DFT results

BLiS2 in P3m1 (uniaxially strained by -2% along [0001]) was studied in GW (G0W0 from PBE) (remark: doubtful: the k-points may have missed a band edge, or a crossing of bands), where its calculated bandgap energy equals 1.97 eV.
orthorhombic NiGe in Pnma was studied in DFT-PBEsol, where its lattice parameter a equals 5.316 Å, its lattice parameter b equals 3.438 Å, its cell parameter along the c axis equals 5.731 Å, its density equals 8.329 g/cm^3 and its avg. NN distance r_NN equals 2.322 Å. In the lab, it shows a = 5.381, b = 3.428, c = 5.811 Å (on the paper's own axes).
Within CHGNet 0.3.0 (machine-learned potential), AlIn3P4 in Cm is found to have a volume of 24.5 Å^3/atom.
Fe2HfO6Sr in R3 (+3% (0001) biaxial strain) was studied in DFT-PBE, where its net spin moment equals 0.00 μB per atom.